(001) trirutile Li2TiF6 surface, film thickness 4.5 Å / r2SCAN+D3(BJ)-ATM / ionization energy: 8.89 eV
SnSSe, sheet / PBE+D3(BJ) (remark: doubtful) / ionization energy: 6.32 eV
SnSi3H, sheet / DFT (LDA) / ionization energy: 4.65 eV
CdCl2 [P-4m2], two-dimensional crystal, layer count 4 / DFT (LDA) / ionization energy: 7.97 eV
(010) Si2As2O surface [Cmc2_1], film thickness 12.6 Å / PBE+D3 / ionization energy: 5.11 eV
(11-20) In2GaAl2As5 surface [R3m], film thickness 8.3 Å / AM05 / ionization energy: 4.99 eV
alpha-SnO [P4/nmm], two-dimensional crystal, layer count 2 / DFT (LDA) / ionization energy: 4.77 eV; vs expt.: SnO (P4/nmm): ionisation energy 4.65 eV (film, p-type, measured in air, photoelectron spectroscopy in air)
(11-20) Pb4SnSe5 surface [R-3m], film thickness 8.6 Å / DFT (r2SCAN) / ionization energy: 4.63 eV
NaAsF6, film with its surfaces parallel to the (001) planes, thickness t ≈ 8 Å (ordered-cell indices), Cl substitution at the outermost F sites / hybrid DFT (HSE06) / ionization energy: 9.35 eV
AgNO2 [Imm2], two-dimensional crystal, layer count 5 / DFT (LDA) / ionization energy: 6.46 eV
SnSi5 [P3m1], (11-20) surface, 4.0 Å film, hydrogen-capped / DFT (r2SCAN) / ionization energy: 5.23 eV
In3Al2As5 [R3m], (11-20) surface, 8.4 Å film / r2SCAN+rVV10 / ionization energy: 5.37 eV
(100) Mg2Sn3O8 surface [C2/m], film thickness 14.8 Å / PBE+D3(BJ) / ionization energy: 6.48 eV
Sn2SSe [Amm2], sheet, 1 layer / rev-vdW-DF2 (remark: doubtful) / ionization energy: 4.51 eV
(110) B1 MgO surface, film thickness 15.0 Å / MS2 / ionization energy: 4.76 eV; vs expt.: MgO (Fm-3m): ionisation energy 6.7 eV (MIES)
(110) cubic ZnSe surface, film thickness 10.0 Å / DFT (PBEsol) / ionization energy: 5.66 eV; vs expt.: ionisation energy 6.82 eV ((110) face)
HfSSe, neutral S-on-Se antisite in a sheet, 36-atom cell / DFT (PBEsol) / ionization energy: 5.77 eV
(11-20) Ga2NAs surface [P3m1], film thickness 5.4 Å / PBEsol+D3(BJ) / ionization energy: 5.05 eV
GeC [P6_3/mmc], two-dimensional crystal, layer count 4 / DFT (LDA) / ionization energy: 5.22 eV
(11-20) Sn2CGe surface [R3m], film thickness 7.8 Å / DFT (PBEsol) / ionization energy: 4.29 eV
As2Se3, two-dimensional crystal / DFT (r2SCAN) / ionization energy: 5.72 eV
MgGeN2 [P3m1], (11-20) surface, 9.6 Å film / DFT (LDA) / ionization energy: 5.12 eV
Hf2ZrSe6 [C2/m], sheet, 2 layers / HSE06@PBE / ionization energy: 5.88 eV
(100) K2HgO2 surface [I4/mmm], film thickness 7.8 Å / DFT (PBE) / ionization energy: 2.77 eV